Calculated properties

- IrCu in P4/mmm: DFT (LDA) (remark: without LO-TO splitting) highest zone-center phonon 268 cm⁻¹
- cubic dilithium oxide in No. 225, +2.4% (111) biaxial strain: DFT-PBEsol (remark: without LO-TO splitting) highest zone-center phonon 526 cm⁻¹; vs experiment: unstrained Li2O (antifluorite, Fm-3m): highest zone-centre phonon = 520 cm⁻¹ (powder, Raman spectroscopy)
- cubic intermetallic LuAuSn in No. 216: DFT (LDA) (remark: without LO-TO splitting) highest zone-center phonon 148 cm⁻¹
- zincblende mercury(II) selenide in No. 216, at p = 4 GPa: DFT-PBEsol (remark: without LO-TO splitting) highest zone-center phonon 146 cm⁻¹; vs experiment: HgSe (F-43m) at ambient pressure: highest zone-centre phonon = 133 cm⁻¹ (90 K, Raman scattering)
- hexagonal trilithium phosphide in No. 194, -2% (0001) biaxial strain: DFT-PBEsol (remark: without LO-TO splitting) highest zone-center phonon 517 cm⁻¹
- tetragonal intermetallic NbRuGa2 in No. 119, lattice fixed to that of NbRuAl2: PET-OMat-S (machine-learned potential) (remark: without LO-TO splitting) highest zone-center phonon 224 cm⁻¹
- B1 columbium carbide, +1.6% (111) biaxial strain: DFT-r2SCAN (remark: without LO-TO splitting) highest zone-center phonon 495 cm⁻¹; vs experiment: unstrained NbC (Fm-3m): zone-centre TO phonon = 17 THz (zone-centre optical mode, TO and LO not distinguished)
- cubic tungsten ruthenium germanide (WRuGe2) in No. 225: DFT-PBEsol (remark: without LO-TO splitting) highest zone-center phonon 211 cm⁻¹
- antifluorite dipotassium selenide in No. 225, at p = 2 GPa: DFT-PBEsol (remark: without LO-TO splitting) highest zone-center phonon 148 cm⁻¹
- 4H-zinc monosulfide, input structure in space group P63mc: DFT-PBEsol (remark: without LO-TO splitting) highest zone-center phonon 338 cm⁻¹; vs experiment: ZnS (F-43m): highest zone-centre phonon = 277 cm⁻¹ (Raman scattering at room temperature)
- 8H-carborundum, initial symmetry P63mc, configuration 1: DFT-PBEsol (remark: without LO-TO splitting) highest zone-center phonon 945 cm⁻¹; vs experiment: SiC (3-layer polytype, F-43m): highest zone-centre phonon = 795 cm⁻¹ (Raman)
- A15 V3Co: MACE-MPA-0 (machine-learned potential) (remark: without LO-TO splitting) highest zone-center phonon 177 cm⁻¹